{"formula": "RuCoNiGe6", "sg": "C2/c", "xc": "GGA-PBEsol", "theoretical Eg [eV]": 0.00}
{"formula": "GaVO4", "sg": "Cmmm", "xc": "MACE-MPA-0 (machine-learned potential)", "volume per atom [Å³ per atom]": 10.3}
{"formula": "SiGe", "sg": "Ama2", "case": "-2% uniaxial strain along [010]", "xc": "GGA-PBEsol", "remark": "without LO-TO splitting", "top zone-centre optical mode [1/cm]": 474, "observed": "Si0.5Ge0.5 (diamond-type random alloy, Fd-3m): highest zone-centre phonon = 490 cm⁻¹ (film, 300 K, Raman scattering)"}
{"formula": "InAl₂As₃", "sg": "P3m1", "xc": "GGA-PBEsol", "hole effective mass (harmonic mean over directions) [m_e]": 0.157, "VRH shear modulus G [GPa]": 34.34, "E_Hill [GPa]": 87.78, "elastic constant C11 [GPa]": 118.1, "elastic constant C12 [GPa]": 42.88}
{"formula": "Mg₂GeSiO₆", "sg": "Cc", "xc": "HSEsol", "theoretical Eg [eV]": 5.36}
{"formula": "cubic perovskite CsCdF3", "sg": "Pm-3m", "case": "-2.4% biaxial strain in the (001) plane", "xc": "LDA", "energy relative to the unstrained structure [meV per atom]": 10.15, "⟨σ∥⟩ (tension positive) [GPa]": -4.212}
{"formula": "hexagonal LaBr3", "sg": "P63/m", "case": "+2.4% biaxial strain in the (0001) plane, other dimensions held", "xc": "GGA-PBEsol", "lowest zone-centre optic mode frequency (negative when imaginary) [1/cm]": 66.82, "direction-averaged optical dielectric constant": 4.471, "mean long-wavelength refractive index": 2.115, "linear birefringence (e-ray index minus o-ray index)": 0.115, "observed": "LaBr3 (P63/m): refractive index = 2.05 (Ce-doped)"}
{"formula": "C11b tungsten silicide", "case": "-2.25% uniaxial strain along [100], other dimensions held", "xc": "GGA-PBE", "average DOS within approximately ±0.2 eV of the Fermi level [states/eV per atom]": 0.100, "energy relative to the unstrained structure [meV per atom]": 9.559, "tension-positive uniaxial stress [GPa]": -10.12}
{"formula": "HfTaCN", "sg": "P4/mmm", "xc": "PET-MAD-S 1.6 (machine-learned potential)", "ΔHf [eV/atom]": -1.26}
{"formula": "GeSiC₂", "sg": "P6̄m2", "xc": "MACE-MPA-0+D3(BJ) (machine-learned potential)", "volume per atom [Å³ per atom]": 13.7}
{"formula": "ZrVSe₂Te₂", "sg": "Pm", "case": "+2.25% shear strain between [010] and [001]", "xc": "PBE+D3(BJ)", "mean distance to the closest neighbouring atom [Å]": 2.616, "shortest Zr–neighbor distance in the first coordination shell [Å]": 2.626, "maximum first-shell Zr–neighbour separation r_max [Å]": 2.902}
{"formula": "FeSi-type ruthenium monosilicide", "sg": "P2₁3", "case": "-2.25% biaxial strain in the (001) plane", "xc": "GGA-PBEsol", "energy relative to the unstrained structure [meV per atom]": 13.91, "⟨σ∥⟩ (tension positive) [GPa]": -7.828}
{"formula": "CuZnO₂", "sg": "P3m1", "xc": "r²SCAN", "average DOS within approximately ±0.4 eV of the Fermi level [states/eV per atom]": 0.684}
{"formula": "Au₅Ag₆In₃", "sg": "P3m1", "case": "-2.25% biaxial strain in the (0001) plane, other dimensions held", "xc": "GGA-PBEsol", "mean distance to the closest neighbouring atom [Å]": 2.852, "shortest Ag–neighbor distance in the first coordination shell [Å]": 2.809, "maximum first-shell Ag–neighbour separation r_max [Å]": 2.935}
{"formula": "BaSr2Ti3O9", "sg": "P-3m1", "case": "-1% biaxial strain in the (0001) plane", "xc": "GGA-PBE", "hole effective mass (harmonic mean over directions) [m_e]": 1.152, "energy relative to the unstrained structure [meV per atom]": 3.049, "⟨σ∥⟩ (tension positive) [GPa]": -3.696}
{"formula": "MgSnSe₂", "sg": "P4mm", "xc": "LDA", "remark": "doubtful; without LO-TO splitting", "top zone-centre optical mode [1/cm]": 266}
{"formula": "cubic perovskite KSnI3", "sg": "Pm-3m", "case": "at 4 GPa", "xc": "LDA", "remark": "doubtful: the k-mesh, or the interpolation on it, may be too coarse", "lowest zone-centre optic mode frequency (negative when imaginary) [1/cm]": -43.20}
{"formula": "zinc-blende gallium mononitride", "sg": "F4̄3m", "xc": "vdW-DF-cx", "theoretical Eg [eV]": 1.73, "observed": "band gap = 3.23 eV (cubic, 300 K)"}
{"formula": "Ga4Te3Se", "sg": "P3m1", "case": "+2.25% biaxial strain in the (0001) plane", "xc": "PBE+D3(BJ)", "theoretical lowest direct bandgap [eV]": 0.259}
{"formula": "VSeTe", "sg": "P6̄m2", "case": "-3.6% biaxial strain in the (0001) plane, other dimensions held", "xc": "LDA", "theoretical Eg [eV]": 0.00}
{"formula": "Ni2In2SnSb", "sg": "P-4m2", "xc": "RPBE", "volume per atom [Å³ per atom]": 21.5}
{"formula": "tantalum diarsenide (TaAs₂)", "sg": "C2/m", "xc": "GGA-PBEsol", "volume per atom [Å³ per atom]": 17.7}
{"formula": "Ge₃Si", "sg": "R3m", "case": "-2.25% biaxial strain in the (0001) plane", "xc": "GFN1-xTB (tight binding)", "energy relative to the unstrained structure [meV per atom]": 11.73, "⟨σ∥⟩ (tension positive) [GPa]": -3.583}
{"formula": "ZnSiPSb", "sg": "Pmm2", "xc": "GGA-PBE", "mean carrier speed at the Fermi energy [10⁵ m/s]": 3.059}
{"formula": "GeSn₂N₄", "sg": "I4̄2d", "case": "at 8 GPa", "xc": "PET-OMat-S (machine-learned potential)", "volume per atom [Å³ per atom]": 12.4}
{"formula": "AlBAs₂", "sg": "Amm2", "xc": "rVV10", "ΔHf [eV/atom]": 0.36}
{"formula": "In₃GaTe₂Se₂", "sg": "Cm", "case": "-1.5% uniaxial strain along [100]", "xc": "PBE0", "remark": "doubtful: the step to a band edge, which was taken from another method's bands, may not hold here", "theoretical Eg [eV]": 1.24}
{"formula": "cubic disodium sulfide", "case": "+1% biaxial strain in the (001) plane", "xc": "PET-OMat-S+D3(BJ) (machine-learned potential)", "volume per atom [Å³ per atom]": 22.5, "observed": "unstrained Na2S (Fm-3m): volume = 23.39 Å³/atom (diffraction)"}
{"formula": "rutile manganous fluoride", "sg": "P4₂/mnm", "xc": "r²SCAN", "magnetic moment per atom [μ_B/atom]": 0.00}
{"formula": "cubic PbZrO3", "sg": "Pm-3m", "case": "at 12 GPa", "xc": "GGA-PBEsol", "volume per atom [Å³ per atom]": 13.3, "observed": "PbZrO3 (Pbam) at ambient pressure: volume = 14.27 Å³/atom (100 K, diffraction)"}
{"formula": "HfTa₂C₂Si", "sg": "P3̄m1", "case": "at 2.5 GPa", "xc": "vdW-DF-cx", "average DOS within approximately ±0.2 eV of the Fermi level [states/eV per atom]": 0.581}
{"formula": "Cd₂Zn₆S₆TeSe", "sg": "Pm", "case": "+3% biaxial strain in the (100) plane", "xc": "GGA-PBE", "theoretical Eg [eV]": 0.53}